Calculated properties

When tetragonal NiV (P4/mmm) (-1% uniaxial deformation along [001]) is calculated with r2SCAN meta-GGA, the lattice constant a is 2.510 Å, the lattice constant c is 3.673 Å, the density is 7.870 g/cm³, the mean distance to the nearest neighbour is 2.510 Å, the shortest distance from Ni to its first shell of neighbours is 2.510 Å and the longest distance from Ni to its first shell of neighbours is 2.554 Å. We ran r2SCAN meta-GGA on tetragonal MoNb2Ti (P4/mmm) (+1% uniaxial deformation along [001]) and found that its lattice constant a is 3.204 Å, its lattice constant c is 6.694 Å, its density is 7.966 g/cm³, its mean distance to the nearest neighbour is 2.789 Å, its shortest distance from Ti to its first shell of neighbours is 2.875 Å and its longest distance from Ti to its first shell of neighbours is 3.347 Å. We ran r2SCAN meta-GGA on tetragonal Cu5InZn4 (P4/mmm) (-0.8% uniaxial deformation along [110]) and found that its lattice constant a is 3.004 Å, its lattice constant c is 14.66 Å, its density is 8.712 g/cm³, its mean distance to the nearest neighbour is 2.549 Å, its shortest distance from In to its first shell of neighbours is 2.781 Å and its longest distance from In to its first shell of neighbours is 3.170 Å. We ran r2SCAN meta-GGA on monoclinic cesium uranyl tetrachloride (C2/m) ((001) biaxial strain, ε = +0.75%) and found that its lattice constant a is 12.10 Å, its lattice constant b is 7.771 Å, its lattice constant c is 5.840 Å, its density is 4.175 g/cm³, its mean distance to the nearest neighbour is 2.519 Å and its shortest distance from U to its first shell of neighbours is 1.780 Å. Experimentally, Cs2UO2Cl4 (C2/m) has a = 11.929, b = 7.704, c = 5.816 Å (X-ray diffraction, on the paper's own axes). When trigonal Li2SeTa2Te3 (P3m1) (at 2 GPa) is calculated with HSE06 hybrid DFT, the lattice constant a is 3.630 Å, the lattice constant c is 14.33 Å, the density is 8.502 g/cm³, the mean distance to the nearest neighbour is 2.717 Å, the shortest distance from Ta to its first shell of neighbours is 2.630 Å and the longest distance from Ta to its first shell of neighbours is 2.765 Å. We ran r2SCAN meta-GGA on orthorhombic La2Mn4Sn4Y (Immm) (at 2 GPa) (remark: not the ground state) and found that its lattice constant a is 4.664 Å, its lattice constant b is 7.267 Å, its lattice constant c is 15.22 Å, its density is 6.833 g/cm³, its mean distance to the nearest neighbour is 2.880 Å and its shortest distance from Y to its first shell of neighbours is 3.169 Å. When CF5NS2 (P-1) (at 6 GPa) is calculated with HSE06+D3, the lattice constant a is 4.505 Å, the lattice constant b is 6.709 Å, the lattice constant c is 7.120 Å, the density is 2.876 g/cm³, the mean distance to the nearest neighbour is 1.486 Å and the shortest distance from F to its first shell of neighbours is 1.563 Å. Experimentally, CF5NS2 (P-1) has a = 4.851, b = 7.407, c = 7.946 Å (single crystal, low-temperature single-crystal X-ray diffraction, on the paper's own axes). When triclinic C12H14N4O6Zn (P-1) is calculated with r2SCAN+D3(BJ), the lattice constant a is 5.047 Å, the lattice constant b is 6.318 Å, the lattice constant c is 12.14 Å, the density is 1.808 g/cm³, the mean distance to the nearest neighbour is 1.177 Å and the shortest distance from Zn to its first shell of neighbours is 2.100 Å. As measured, it has b = 6.469, c = 12.343 Å (single crystal, 273 K, single-crystal X-ray diffraction, on the paper's own axes). When orthorhombic AgCaSi2Zn (F222) (I-4m2-ordered) is calculated with r2SCAN meta-GGA, the lattice constant a is 5.914 Å, the lattice constant b is 5.921 Å, the lattice constant c is 10.50 Å, the density is 4.867 g/cm³ and the mean distance to the nearest neighbour is 2.583 Å. When tetragonal CuPd2Zr (I4/mmm) ((110) biaxial strain, ε = -1.5%) is calculated with r2SCAN meta-GGA, the lattice constant a is 3.977 Å, the lattice constant c is 7.717 Å, the density is 10.01 g/cm³, the mean distance to the nearest neighbour is 2.771 Å, the shortest distance from Zr to its first shell of neighbours is 2.771 Å and the longest distance from Zr to its first shell of neighbours is 2.850 Å. When anti-CdI2-type dititanium monoxide is calculated with r2SCAN meta-GGA, the lattice constant a is 2.957 Å, the lattice constant c is 4.820 Å, the density is 5.082 g/cm³ and the mean distance to the nearest neighbour is 2.145 Å. As measured, it has a = 2.959, c = 4.845 Å (hexagonal) and a density of 5 g/cm³ (hexagonal, X-ray density). We ran DFT (PBEsol) on trigonal Mn3NbZn8 (P3m1) (at 10 GPa) and found that its lattice constant a is 4.771 Å, its lattice constant c is 7.686 Å, its density is 8.558 g/cm³ and its mean distance to the nearest neighbour is 2.463 Å.